Crystal & Space group & System & Method & Remark & Result & experimental value \\
\hline
PtPd$_2$NiSi$_4$ & Pm, No. 6 & - & SevenNet-l3i5 (machine-learned potential) & - & volume 14.5 Å³ per atom & - \\
ordered Na$_{0.4}$Li$_{0.6}$F & I4/mmm, No. 139 & -1.5% biaxial strain in the (001) plane & PBEsol & doubtful & hole mass (harmonic mean over directions) 3.076 m_e & - \\
ordered Mg$_{0.5}$Zn$_{0.5}$O & Pmmn, No. 59 & -1% biaxial strain in the (010) plane & HSE06@PBE & - & computed smallest direct gap 4.848 eV & Mg0.5Zn0.5O (alloy, P63mc): band gap 4.5 eV (film) \\
TiWCo$_4$ & R-3m, No. 166 & - & LAK & - & net magnetic moment 1.17 μB per atom & - \\
matlockite-type calcium hydride bromide & - & +1% biaxial strain in the (001) plane & PBE+D3(BJ) & - & strain normal to the (001) plane -2.081 % & - \\
BaLa$_2$ZrO$_6$ & P2$_1$/c, No. 14 & -1% uniaxial strain along [010] & PBEsol & - & energy relative to the unstrained cell 0.293 meV/atom; uniaxial stress, positive in tension -0.539 GPa & - \\
K$_2$TeO$_3$ (potassium tellurite) & P-3, No. 147 & -4.5% biaxial strain in the (0001) plane & HSE06@PBE & - & computed smallest direct gap 4.903 eV & - \\
ScCdInO4 & R3m & - & PBEsol & - & volume 13.7 Å³ per atom & - \\
rock-salt titanium carbide & - & - & GFN1-xTB (tight binding) & - & volume 9.8 Å³ per atom & volume 10.13 Å³/atom (diffraction) \\
ordered Ba$_{0.5}$Sr$_{0.5}$TiO$_3$ & Pmm2, No. 25 & +1.6% uniaxial strain along [001] & rigid-ion Morse (force field) & doubtful & energy relative to the unstrained cell 2.299 meV/atom; uniaxial stress, positive in tension 3.688 GPa & - \\
sinoite (disilicon dinitride oxide) & - & +2% biaxial strain in the (001) plane & SevenNet-l3i5+D3(BJ) (machine-learned potential) & - & energy relative to the unstrained cell 9.440 meV/atom; mean in-plane stress, positive in tension 6.421 GPa & - \\
TiTaGe$_2$ & Pmm2, No. 25 & - & SCAN & - & density of states within about 0.2 eV of the Fermi level 0.413 states/eV per atom; mean Fermi velocity 6.233 10⁵ m/s & - \\
Ag$_5$CuSn$_2$ & Pmm2, No. 25 & - & PBE & - & volume 18.7 Å³ per atom & - \\
MgLu4Pd2Zn & R-3m & - & PBE & - & density of states within about 0.2 eV of the Fermi level 0.533 states/eV per atom & - \\
Li2YInO4 & I-4m2 & - & PBE & - & hole mass (harmonic mean over directions) 0.857 m_e & - \\
hexagonal diamond silicon & P6$_3$/mmc, No. 194 & - & r²SCAN & - & volume 20.1 Å³ per atom & Si (Fd-3m): volume 20.02 Å³/atom (diffraction) \\
ordered Mg$_{0.5}$Zn$_{0.5}$Br$_2$ & Cmmm, No. 65 & - & PBE & - & lowest optical phonon at the zone centre (negative if imaginary) -51.01 cm⁻¹; mean electronic relative permittivity 4.065 & - \\
W3AlC2 & P63/mmc & +2.25% biaxial strain in the (0001) plane & LDA & doubtful & energy relative to the unstrained cell 16.04 meV/atom & - \\
SC16 gallium arsenide & - & at 2 GPa & Tersoff (force field) & doubtful: the result may have an error that comes from the set-up or the analysis & volume 20.0 Å³ per atom & GaAs (F-43m) at ambient pressure: volume 22.59 Å³/atom (diffraction) \\
BaSb$_2$ & C2/m, No. 12 & - & SCAN & doubtful & density of states within about 0.2 eV of the Fermi level 0.226 states/eV per atom & - \\
RbAuC$_2$N$_2$ & R-3, No. 148 & -0.8% biaxial strain in the (0001) plane & revPBE & - & volume 29.0 Å³ per atom & unstrained RbAuC2N2 (C2/c): volume 22.07 Å³/atom (diffraction) \\
Ho$_5$CoPb$_3$ & P6$_3$/mcm, No. 193 & - & PBE & - & formation energy -0.47 eV per atom & - \\
Mg$_2$ZnO$_3$ & I4/mmm, No. 139 & -0.8% biaxial strain in the (001) plane & PBEsol & - & lowest optical phonon at the zone centre (negative if imaginary) 162.5 cm⁻¹; mean electronic relative permittivity 3.823; long-wavelength refractive index (mean over directions) 1.955; birefringence (extraordinary less ordinary index) -0.018 & - \\
Pt$_2$AlO$_4$ & Fd-3m, No. 227 & on the lattice of Ni2AlO4 & PBE & - & mean distance to the nearest neighbour 1.804 Å; mean distance from the Pt site to its 6 nearest neighbours 2.088 Å & - \\